Calculated properties

| Crystal | Space group | Case | Method | Result | measured |
|---|---|---|---|---|---|
| gamma-CuTi-type TiAg | - | uniaxially strained by +0.75% along [100] | PBEsol | lowest optical phonon frequency at Γ (imaginary shown as negative) 98.26 cm⁻¹ | - |
| macedonite (PbTiO3) | - | uniaxially strained by +0.8% along [110] | PET-OMat-S+D3(BJ) (machine-learned potential) | lowest optical phonon frequency at Γ (imaginary shown as negative) 89.39 cm⁻¹ | - |
| La2RuAlO6 | P4/mmm | - | PET-OMat-S (machine-learned potential) | lowest optical phonon frequency at Γ (imaginary shown as negative) -72.62 cm⁻¹ | - |
| CdHgZnTe3 | Imm2 | - | SevenNet-l3i5 (machine-learned potential) | lowest optical phonon frequency at Γ (imaginary shown as negative) 27.35 cm⁻¹ | - |
| WMoSe2Te2 | P-6m2 | biaxial ε∥ = -2.4%, (0001) plane | rev-vdW-DF2 | lowest optical phonon frequency at Γ (imaginary shown as negative) 25.83 cm⁻¹ | - |
| CaZn3O4 | Pm | - | rigid-ion Morse (force field) | lowest optical phonon frequency at Γ (imaginary shown as negative) 77.56 cm⁻¹ | - |
| Sn2SiGe3 | P3m1 | - | GFN1-xTB (tight binding) | lowest optical phonon frequency at Γ (imaginary shown as negative) 20.19 cm⁻¹ | - |
| Nb4Se3 | R-3m | - | GFN1-xTB (tight binding) | lowest optical phonon frequency at Γ (imaginary shown as negative) 30.38 cm⁻¹ | - |
| Ge5Si3 | P3m1 | - | PBEsol | lowest optical phonon frequency at Γ (imaginary shown as negative) 50.08 cm⁻¹ | - |
| NaZnAs | P4/nmm | +1.5% biaxial strain in the (001) plane | LDA | lowest optical phonon frequency at Γ (imaginary shown as negative) 66.88 cm⁻¹ | - |
| InGaAlP3 | P3m1 | uniaxially strained by -1.5% along [1-100] | PBE | lowest optical phonon frequency at Γ (imaginary shown as negative) 59.25 cm⁻¹ | - |
| hcp Cu | P63/mmc | - | PBEsol | lowest optical phonon frequency at Γ (imaginary shown as negative) 111.3 cm⁻¹ | - |
| ZnGeN2 | R3m | at 2.5 gigapascals | PET-OMat-S (machine-learned potential) | lowest optical phonon frequency at Γ (imaginary shown as negative) 121.2 cm⁻¹ | - |
| TiVZn6 | P4/mmm | - | PET-MAD-S 1.6 (machine-learned potential) | lowest optical phonon frequency at Γ (imaginary shown as negative) 111.8 cm⁻¹ | - |
| InGaSb2 | P3m1 | -3% [11-20] uniaxial strain, lateral dimensions fixed | PET-OMAD-S (machine-learned potential) | lowest optical phonon frequency at Γ (imaginary shown as negative) 30.03 cm⁻¹ | - |
| SnGeS2 | R3m | - | rev-vdW-DF2 | lowest optical phonon frequency at Γ (imaginary shown as negative) 53.33 cm⁻¹ | - |
| LiInO2 | P4/nmm | ε_biax = +1.5% in the (001) plane, all other strains zero | PBE+D3(BJ) | lowest optical phonon frequency at Γ (imaginary shown as negative) 42.72 cm⁻¹ | - |
| ZnSiN2 | R3m | ε_biax = +1.5% in the (0001) plane, all other strains zero | PBE | lowest optical phonon frequency at Γ (imaginary shown as negative) 168.1 cm⁻¹ | - |
| TiTa2 | Fd-3m | - | PBEsol | lowest optical phonon frequency at Γ (imaginary shown as negative) 44.42 cm⁻¹ | - |
| SnGe4Pb | P3m1 | - | PBE | lowest optical phonon frequency at Γ (imaginary shown as negative) 37.10 cm⁻¹ | - |
| zinc-blende AlP | F-43m | +1.6% biaxial strain in the (110) plane, other dimensions held | PBE | lowest optical phonon frequency at Γ (imaginary shown as negative) 406.9 cm⁻¹; average high-frequency dielectric constant 8.222; long-wavelength refractive index n∞ averaged over polarisation directions 2.867 | unstrained AlP (sphalerite, F-43m): electronic permittivity 7.5 (derived from refractive index measurements); unstrained AlP (zincblende, F-43m): refractive index 3 (298 K) |
| WMoCuAl5 | P4/mmm | - | EAM (force field) | lowest optical phonon frequency at Γ (imaginary shown as negative) 81.26 cm⁻¹ | - |
| In2O | Pn-3m | - | WC | lowest optical phonon frequency at Γ (imaginary shown as negative) -90.55 cm⁻¹ | - |
| cubic Cu2Te | - | at 6 gigapascals | PBE | lowest optical phonon frequency at Γ (imaginary shown as negative) 115.1 cm⁻¹ | - |
| beta-Mg3As2 | P-3m1 | biaxial ε∥ = +2%, (10-10) plane | PBEsol | lowest optical phonon frequency at Γ (imaginary shown as negative) 104.2 cm⁻¹ | - |
| AgYSe2 | P3m1 | - | PBEsol | lowest optical phonon frequency at Γ (imaginary shown as negative) 55.25 cm⁻¹ | - |
| CO2 | P6222 | - | PBE | lowest optical phonon frequency at Γ (imaginary shown as negative) -237.6 cm⁻¹ | - |
| AlNbO4 | P-4m2 | - | PBE | lowest optical phonon frequency at Γ (imaginary shown as negative) 49.92 cm⁻¹ | - |
| cristobalite-type AlPO4 | I-4 | - | PBE | lowest optical phonon frequency at Γ (imaginary shown as negative) 111.0 cm⁻¹; average high-frequency dielectric constant 2.134; long-wavelength refractive index n∞ averaged over polarisation directions 1.461; Δn (ne − no) 0.003 | AlPO4 (P3221): electronic permittivity 2.32 (in the basal plane, optical value quoted from Weber's handbook); AlPO4 (berlinite, P3121): refractive index 1.524 (at 589 nm) |
| SiGe | P3m1 | at 2 gigapascals | PBEsol | lowest optical phonon frequency at Γ (imaginary shown as negative) 60.18 cm⁻¹ | - |
| LaScO3 | P21/m | - | MACE-MPA-0 (machine-learned potential) | lowest optical phonon frequency at Γ (imaginary shown as negative) 99.29 cm⁻¹ | - |
| TiTaMo2 | Fm-3m | - | EAM (force field) | lowest optical phonon frequency at Γ (imaginary shown as negative) 151.0 cm⁻¹ | - |